DFT results

Formula & Symmetry & Case & Theory & Remark & Result & experiment \\
\hline
FeMoS4Cl & P4/nmm & - & rVV10 & - & Voigt–Reuss–Hill shear modulus 8.14 GPa; VRH Young's modulus 22.06 GPa; maximum local spin moment 2.847 μB; νH 0.355 & - \\
CaGe2P2 & R-3m & +1.6% biaxial strain in the (0001) plane, other dimensions held & r2SCAN-L & - & D(E) averaged from about 0.2 eV below to about 0.2 eV above EF 0.054 states/eV per atom & - \\
β-cristobalite silica & I-42d & -2.4% biaxial strain in the (100) plane & DFT-LDA & doubtful & directional harmonic mean hole mass ⟨1/mh*⟩⁻¹ 4.746 m_e & - \\
intermetallic RePd2Co & I4/mmm & - & PET-OMat-S (machine-learned potential) & - & compression modulus 222 GPa & - \\
Mo4Rh8Co3Ni & Cm & - & r2SCAN+rVV10 & - & D(E) averaged from about 0.4 eV below to about 0.4 eV above EF 0.702 states/eV per atom; spin polarization P close to the Fermi level -1.10 %; maximum local spin moment 1.673 μB & - \\
niobium vanadium sulfide Nb3VS10 & Pm & - & DFT (r2SCAN) & - & crystallographic density Dx 2.720 g/cm³; mean nearest-neighbour (NN) spacing 2.221 Å; length of lattice vector a 6.147 Å; lattice parameter b 4.493 Å; lattice parameter c 14.38 Å; β angle of the conventional unit cell 90.11 deg & - \\
ScWF6 & Fm-3m & - & mBEEF & - & ΔHf -2.91 eV/atom & - \\
UAsTe & P4/nmm & +3% biaxial strain in the (001) plane & HISS & doubtful: the run may have ended in a false, metastable or unconverged electronic or spin state & D(E) averaged from about 0.2 eV below to about 0.2 eV above EF 0.270 states/eV per atom; spin polarization P close to the Fermi level 41.92 %; maximum local spin moment 2.055 μB; E_strained − E_unstrained 42.18 meV atom⁻¹; mean in-plane stress (negative in compression) 3.823 GPa & unstrained UAsTe (I4/mmm): ordered moment = 1.29 μB (for U, neutron diffraction) \\
chromium gallium carbide MAX phase & P6_3/mmc & - & SevenNet-0 (machine-learned potential) & - & compression modulus 145 GPa & bulk modulus = 188 GPa (powder, synchrotron XRD in a diamond anvil cell to 50 GPa) \\
calcium mercury germanide CaHgGe & P6_3mc & - & hybrid DFT (HSE06) & - & D(E) averaged from about 0.2 eV below to about 0.2 eV above EF 0.044 states/eV per atom & - \\
Ag2ZnSiO4 & Pc & +1.6% biaxial strain in the (001) plane, other dimensions held & DFT (r2SCAN) & - & E_strained − E_unstrained 4.336 meV atom⁻¹; mean in-plane stress (negative in compression) 3.561 GPa & - \\
LiLa2AgO2Te2 & P-4m2 & - & r2SCAN+D4 & - & electron band mass 0.85 m_e & - \\
potassium barium arsenide KBaAs & F-43m & - & DFT-LDA & doubtful & ⟨ε∞⟩ 6.454; n_avg (long-wavelength limit, mean over directions) 2.540 & - \\
AlB3N4 & Amm2 & - & MS2 & doubtful: it includes the strain energy of another functional's geometry & ΔHf -0.98 eV/atom & - \\
In6S2Se2Te5 & C2/m & - & rev-vdW-DF2 & - & D(E) averaged from about 0.4 eV below to about 0.4 eV above EF 0.273 states/eV per atom & - \\
half-Heusler zirconium nickel tin & - & - & SevenNet-0 (machine-learned potential) & - & longitudinal wave speed cL in a polycrystal 4.529 km s⁻¹; S-wave velocity of the polycrystalline material 1.985 km s⁻¹; θD from elastic constants 247.9 K & Debye temperature = 398 K (from elastic constants, speeds of sound) \\
NbCr3Al2C2 & P3m1 & - & DFT-LDA & - & volume per atom 11.5 Å^3/atom & - \\
Ti2Cu3 & I4/mmm & +1% biaxial strain in the (001) plane & DFT (r2SCAN) & doubtful & E_strained − E_unstrained 1.332 meV atom⁻¹; mean in-plane stress (negative in compression) 1.353 GPa & - \\
B2Al5P7 & R3m & - & CHGNet 0.3.0 (machine-learned potential) & - & volume per atom 17.9 Å^3/atom & - \\
Co2Ga2Se5 & P-3m1 & at 1.5 GPa & optB88-vdW & - & spin polarization P close to the Fermi level 56.36 %; maximum local spin moment 1.010 μB & - \\
CuPS3 & C2/m & C2/m order with 43% unlike pairs & WC & doubtful: it includes the strain energy of another functional's geometry & energy measured from that of the C2/m ordering with an unlike-pair fraction of 57% 171.8 meV atom⁻¹ & - \\
ordered Hf0.4Zr0.6N & I4/mmm & - & DFT (r2SCAN) & - & D(E) averaged from about 0.2 eV below to about 0.2 eV above EF 0.313 states/eV per atom & - \\
Ca2NiO3F & P4/nmm & - & DFT (PBEsol) & - & ΔHf -2.41 eV/atom & - \\
intermetallic YHfPt6 & P4/mmm & - & DFT (PBEsol) & - & calculated band gap 0.00 eV & - \\
ReNi5Al & P4/mmm & - & PET-OMat-S (machine-learned potential) & - & volume per atom 12.5 Å^3/atom & - \\
MnOF & P41212 & - & DFT (r2SCAN) & not the ground state & maximum local spin moment 3.517 μB & - \\
AsH4Br & P4/nmm & on the lattice of PH4Br & GLLB-SC & - & directional harmonic mean hole mass ⟨1/mh*⟩⁻¹ 1.204 m_e & - \\
PbAgTeF & P4/nmm & - & SOGGA & - & lowest ω_opt(Γ) (< 0 if imaginary) 39.96 cm-1; ⟨ε∞⟩ 12.94; n_avg (long-wavelength limit, mean over directions) 3.598 & - \\
aluminum tantalum carbide Al2TaC2 & C2/c & - & r2SCAN+D3(BJ)-ATM & - & volume per atom 11.6 Å^3/atom & - \\
intermetallic TiWAl6 & C2/m & +1% uniaxial strain along [100] & LAK & - & D(E) averaged from about 0.2 eV below to about 0.2 eV above EF 0.181 states/eV per atom & - \\
molybdenum tantalum sulfide MoTaS4 & P-6m2 & - & GW (G0W0@PBEsol) & - & calculated band gap 0.00 eV & - \\
manganese disulfide & P4_2/mnm & - & DFT-LDA & - & calculated band gap 0.00 eV & MnS2 (Pa-3): band gap = 2.0 eV (approximate value quoted from Zhou et al.) \\